Calculated properties

RbICl2 (P6_3/mmc), cell parameters taken from KICl2
functional: MACE-MPA-0 (machine-learned potential)
remark: without LO-TO splitting
highest zone-center phonon: 331 cm-1

Cu3Ni3Sn2 (Fmmm), -1.5% biaxial strain in the (100) plane
functional: PET-OMat-S (machine-learned potential)
remark: without LO-TO splitting
highest zone-center phonon: 244 cm-1

Nb4Al (I4/m)
functional: PBEsol
remark: without LO-TO splitting
highest zone-center phonon: 277 cm-1

ThLi2Rb2O4 (C2/m), under biaxial strain of +0.75% in the (010) plane
functional: PBEsol
remark: without LO-TO splitting
highest zone-center phonon: 559 cm-1

InZn2AgS4 (I-42m)
functional: SevenNet-0 (machine-learned potential)
remark: without LO-TO splitting
highest zone-center phonon: 293 cm-1

Sn5STe4 (R-3m)
functional: PBEsol
remark: without LO-TO splitting
highest zone-center phonon: 185 cm-1

Ga2NP (R3m)
functional: SevenNet-0 (machine-learned potential)
remark: without LO-TO splitting
highest zone-center phonon: 485 cm-1

Na2SnGeTe4 (Fmm2)
functional: PBEsol
remark: without LO-TO splitting
highest zone-center phonon: 218 cm-1

Zn2Pt2LaEu (P-3m1)
functional: PBEsol
remark: without LO-TO splitting
highest zone-center phonon: 199 cm-1

SrNiF6 (R-3m)
functional: PET-OMAD-S (machine-learned potential)
remark: without LO-TO splitting
highest zone-center phonon: 615 cm-1

PdSe2Br6 (P-1)
functional: optB88-vdW
remark: without LO-TO splitting
highest zone-center phonon: 254 cm-1

Co2Mo (Immm), +3% biaxial (001) strain at constant perpendicular cell length
functional: r2SCAN
remark: without LO-TO splitting
highest zone-center phonon: 241 cm-1

ZnSrO2 (R-3m)
functional: PBEsol
remark: without LO-TO splitting
highest zone-center phonon: 759 cm-1

AlNiSc2 (P4/mmm)
functional: PET-OMat-S (machine-learned potential)
remark: without LO-TO splitting
highest zone-center phonon: 269 cm-1

SnMn2ZnO6 (R3)
functional: PET-OMat-S (machine-learned potential)
remark: without LO-TO splitting
highest zone-center phonon: 574 cm-1

rock-salt BaO (Fm-3m)
functional: r2SCAN
remark: doubtful: two programs disagree under PBEsol; without LO-TO splitting
highest zone-center phonon: 105 cm-1
observed: highest zone-centre phonon 146 cm⁻¹ (infrared TO mode)

Ag2SrSe2 (P-3m1)
functional: PBEsol
remark: without LO-TO splitting
highest zone-center phonon: 167 cm-1

ordered LiBr0.2I0.8 (I4/mmm)
functional: PBEsol
remark: without LO-TO splitting
highest zone-center phonon: 320 cm-1

Au2YGe2 (I4/mmm), cell parameters taken from YPd2Ge2
functional: HSE06
remark: without LO-TO splitting
highest zone-center phonon: 345 cm-1

Ti4CuRh3 (P4/mmm)
functional: r2SCAN
remark: without LO-TO splitting
highest zone-center phonon: 284 cm-1

GaSr2O3H (I4mm)
functional: MACE-MPA-0 (machine-learned potential)
remark: without LO-TO splitting
highest zone-center phonon: 885 cm-1

SrGa2O4 (P21)
functional: PBEsol
remark: without LO-TO splitting
highest zone-center phonon: 763 cm-1

HfGeO4 (I-4m2)
functional: SevenNet-0 (machine-learned potential)
remark: without LO-TO splitting
highest zone-center phonon: 698 cm-1

AlB2-type YSi2, +3.6% strain along the [1-100] axis, no transverse cell relaxation
functional: PBEsol
remark: without LO-TO splitting
highest zone-center phonon: 379 cm-1